DFT results

Compound  Symmetry  System  Functional  Remark  Result  expt.
Sc3GeN  Pm-3m  at 3 GPa  PBEsol  -  V/N 15.7 Å3/atom  -
Ag3NbSeTe3  R3m  Cm order with 50% unlike pairs  HSE06  -  calculated bandgap energy 1.71 eV  -
Mg3In2Ge3  Immm  on the lattice of Mg3In2Sn3  WC  -  calculated bandgap energy 0.00 eV  -
MnBeSe2  I-42d  -  BEEF-vdW  not the ground state  V/N 21.5 Å3/atom  -
C4H8N2S2  C2/c  at 2 GPa  HISS  -  average electron effective mass 1.15 m_e  -
KSrSb  P6_3/mmc  -  r2SCAN  -  enthalpy of formation -0.98 eV/atom  -
CuAl2-type Cr2B  -  +2% biaxial strain in the (001) plane  MS-PBEl  -  calculated bandgap energy 0.00 eV  unstrained Cr2B (tetragonal, I4/mcm): band gap 0 eV (metallic, no gap)
C16H4Cl4N4  P-1  -  HSE06+D3  -  V/N 13.2 Å3/atom  volume 12.89 Å³/atom (296 K, diffraction)
V3Se4  P-1  +1.5% uniaxial strain along [001], other dimensions held  PBEsol  -  N(E) within ~0.4 eV of EF 0.652 states/eV per atom; maximum spin magnetic moment on a single atom 1.588 Bohr magnetons; strain energy per atom 2.224 meV per atom; stress along the uniaxial loading direction (positive for tension) 2.595 GPa  -
C49 ZrSi2  -  -  PBEsol  -  V/N 16.3 Å3/atom  volume 16.79 Å³/atom (diffraction)
C16H11ClO  P1  +1.5% uniaxial strain along [010]  HISS  -  calculated lowest direct bandgap 3.400 eV; direction-averaged hole mass mh (harmonic mean) 2.880 m_e  -
NiGaSe2  Amm2  -  SOGGA  -  calculated bandgap energy 0.00 eV  -
HfTaGe  P4/nmm  at 2.5 GPa  r2SCAN  -  V/N 17.9 Å3/atom  -
Se  R-3m  at 8 GPa  LDA  -  V/N 19.4 Å3/atom  Se (P21/c) at ambient pressure: volume 30.28 Å³/atom (diffraction)
TiW2O8  P-3m1  on the lattice of ZrW2O8  N12  -  calculated bandgap energy 2.29 eV  -
SrAg2SeTe  P3m1  -  r2SCAN  -  enthalpy of formation -0.94 eV/atom  -
ScZrBi  I4/mmm  -1.5% biaxial strain in the (110) plane  r2SCAN  -  V/N 23.8 Å3/atom  -
Hf2N2O  I4/mmm  -  MS0  -  enthalpy of formation -2.37 eV/atom  -
SnI3Br  Pmn2_1  -  r2SCAN+D3(BJ)  doubtful  average electron effective mass 1.70 m_e  -
C16H15  P-1  at 0.5 GPa  r2SCAN+D3(BJ)  -  V/N 8.3 Å3/atom  -
Tl2LiMnH6  P-3m1  at 6 GPa  HSE06  -  magnetization M 0.20 Bohr magnetons per atom  -
AgNiIn2  P3m1  at 12 GPa  r2SCAN  doubtful: the k-mesh, or the interpolation on it, may be too coarse  N(E) within ~0.2 eV of EF 0.432 states/eV per atom; mean Fermi speed 6.522 10⁵ m/s  -
MgMnMo2O8  P2  +1% biaxial strain in the (010) plane, other dimensions held  PBEsol+DMFT  -  calculated bandgap energy 2.33 eV  -
CrSCl  P3m1  at 6 GPa  rev-vdW-DF2  -  V/N 17.1 Å3/atom  -
ordered Sc0.5Ga0.25Al0.25N  P4mm  -  PBEsol  -  incompressibility 218 GPa  -
ZrCoSi  Pnma  +3% biaxial strain in the (100) plane, other dimensions held  PBEsol  -  N(E) within ~0.4 eV of EF 0.754 states/eV per atom; strain energy per atom 33.30 meV per atom; mean in-plane stress σ∥ (positive = tensile) 11.49 GPa  -
ErZrCo2  P4/mmm  -  PBEsol  doubtful  minimum nearest-neighbour distance for Co 2.673 Å  -
Cr4HfSe8  P-3m1  -  PBEsol  -  V/N 19.5 Å3/atom  -
cubic Nb3Sn  -  +2% biaxial strain in the (001) plane  MACE-MPA-0 (machine-learned potential)  -  V/N 19.5 Å3/atom  unstrained Nb3Sn (Pm-3n): volume 18.42 Å³/atom (diffraction)
Ca3Zn3Hg  Imm2  -  WC  -  enthalpy of formation -0.30 eV/atom  -
PbSnS3  P4/mbm  -  r2SCAN  doubtful: the gap is so narrow that the bands may be inverted  direction-averaged hole mass mh (harmonic mean) 0.508 m_e  -
RuCo2GeSi2  Amm2  -  r2SCAN  -  V/N 11.8 Å3/atom  -